Eu4Ir (I41/amd): theory against experiment

### Volume
| source | value | notes |
|---|---|---|
| experiment | 37.28 Å³/atom | diffraction |
| r²SCAN | 34.62 Å³/atom | calculated |